Crystal & Space group & measured & Method & Result \\
\hline
VCr2Ge & Ama2 & - & r2SCAN meta-GGA & Ge 4p electron count per atom (filled states) 3.1; barycentre of the filled part of the Ge 4p band referenced to the Fermi energy -4.18 eV \\
Rb$_6$ZnBr$_8$ & R-3 & - & r²SCAN+rVV10 & in-plane (ab) electron effective mass 0.65 m_0; electron effective mass m$_e$* along the c direction 0.53 m_0 \\
VFeNiGa & I-4m2 & - & r2SCAN meta-GGA & mean Bader basin volume V$_{Bader}$ of V 9.9 Å^3; mean Bader basin volume V$_{Bader}$ of Fe 12.5 Å^3; mean Bader basin volume V$_{Bader}$ of Ni 12.8 Å^3; mean Bader basin volume V$_{Bader}$ of Ga 12.8 Å^3 \\
Na$_3$Ta$_3$WN$_8$ & R-3m & - & r2SCAN meta-GGA & in-plane (ab) electron effective mass 0.61 m_0; electron effective mass m$_e$* along the c direction 2.2 m_0 \\
La$_4$RuSn$_2$ & C2/m & - & r2SCAN meta-GGA & reflectivity for light of wavelength 450 nm 53 %; reflectivity for light of wavelength 550 nm 49 %; reflectivity for light of wavelength 633 nm 50 %; reflectivity for light of wavelength 650 nm 51 % \\
K$_3$Ag$_3$Nb$_2$S$_8$ & C2/c & - & r²SCAN+rVV10 & Nb–S nearest-neighbor distance 2.27 angstrom; Ag–S nearest-neighbor distance 2.52 angstrom; K–S nearest-neighbor distance 3.20 angstrom \\
Mg$_5$Ga$_5$Al$_2$ & C2/m & - & r2SCAN meta-GGA & ⟨q$_{Bader}$⟩(Mg) 1.52 e; ⟨q$_{Bader}$⟩(Ga) -1.61 e; ⟨q$_{Bader}$⟩(Al) 0.23 e \\
Hf$_2$ZnAl$_5$ & Pbam & - & r2SCAN meta-GGA & E$_{form}$ -0.42 eV per atom \\
Mg3NiRu2Sn3 & P-62m & - & r2SCAN meta-GGA & mean interband ε″ (800–2500 nm) 36 \\
YNi$_4$Sn & Cmmm & - & r2SCAN meta-GGA & CIELAB lightness L* 82; CIE a* 0.00; b* 8; CIELAB chroma C* 8 \\
Ti$_2$Ni$_3$Cu$_2$ & C2/m & - & r2SCAN meta-GGA & titanium electric field gradient (V$_{zz}$) 0.70 ×10²¹ V/m²; Ti quadrupolar asymmetry parameter η$_Q$ 0.57; Ti quadrupolar coupling constant C$_Q$ (absolute value) 4.21 MHz; maximum titanium nuclear quadrupole resonance (NQR) frequency 0.871 MHz; copper electric field gradient (V$_{zz}$) 1.17 ×10²¹ V/m²; Cu quadrupolar asymmetry parameter η$_Q$ 0.73 \\
MgV(CO$_3$)$_2$ & R-3 & - & HSE06 hybrid DFT & largest sphere-integrated V moment magnitude 2.32 μ_B \\
CsPdNpSe3 & Cmcm & - & r²SCAN+rVV10 & Pd–Se nearest-neighbor distance 2.52 angstrom; Np–Se nearest-neighbor distance 2.81 angstrom; Cs–Se nearest-neighbor distance 3.61 angstrom \\
Zr3RuIr2Ga3 & P-62m & - & r2SCAN meta-GGA & unscreened Drude plasma frequency ħω_p 2.58 eV; minimum principal-axis bare plasma energy ħω_p,min 2.15 eV; first (lowest) plasmon energy 17.76 eV; solar absorptivity of the opaque material 49 %; visible transmittance T$_{vis}$ at a film thickness of 10 nm 20 %; hyperbolic bandwidth 0.00 eV \\
Cs2PbO3 & Cmcm & - & r²SCAN shifted to the HSE06 gap & n(0) 1.93; electronic dielectric constant 3.73; 589 nm refractive index 2.02; birefringence Δn at long wavelengths 0.029; optical anisotropy Δn (589 nm) 0.043; Abbe number (ν$_d$) 13 \\
YAlSn & I41md & - & r2SCAN meta-GGA & Al–Sn nearest-neighbor distance 2.56 angstrom; Y–Sn nearest-neighbor distance 3.30 angstrom \\
Sc$_5$Se$_7$ & C2/m & - & r2SCAN meta-GGA & ρλ along the worst axis 229 ×10⁻¹⁶ Ω m² \\
Ag4SbS4 & Cmcm & - & r2SCAN meta-GGA & partial DOS of Ag 4d states at E$_F$ per eV and Ag atom 0.045; partial DOS of Sb 5s states at E$_F$ per eV and Sb atom 0.22; partial DOS of Sb 5p states at E$_F$ per eV and Sb atom 0.092; partial DOS of S 3p states at E$_F$ per eV and S atom 0.22 \\
(H$_3$O)(HF)$_3$F & P-1 & - & r²SCAN+rVV10 shifted to the HSE06 gap & energy at which direct absorption first reaches 1 per micrometre 10.10 eV; theoretical absorption threshold measured from the band-gap energy 0.28 eV; energy at which direct absorption first reaches 10 per micrometre 10.63 eV; direct-transition absorption coefficient α(589 nm) 0.00 per μm; ideal solar cell efficiency for a 0.5 μm thick absorber with direct absorption only 0.0 % \\
Cu$_2$CoSiO$_5$ & C2/m & - & r²SCAN+U & hole eff. mass (b direction) 2.3 m_0; hole effective mass at 2 degrees from the crystallographic a direction 3.1 m_0; hole mass 2° off the ab-plane normal 20 m_0 \\
C18H12F2O6 & P21/c & - & r²SCAN+rVV10 & m*$_{DOS}$ (electrons) 4.5 m_0; conduction-band effective DOS at room temperature 2.4e+20 cm⁻³; spacing of the two lowest CBs 0.00 eV; effective mass of a hole (m*$_h$) 4.4 m_0; m$_h$* (DOS) 6.7 m_0; valence band effective density of states N$_v$ at room temperature 4.4e+20 cm⁻³ \\
Sr2F5 & Ibam & - & HSE06 hybrid DFT & largest sphere-integrated F moment magnitude 0.38 μ_B \\
MgZr3Ni8 & R3m & - & r2SCAN meta-GGA & E$_{form}$ -0.40 eV per atom \\
TiCl$_3$ & P-1 & TiCl3 (R-3): volume = 24.04 Å³/atom (diffraction) & r²SCAN+U+rVV10 & atomic volume 24.1 Å^3/atom \\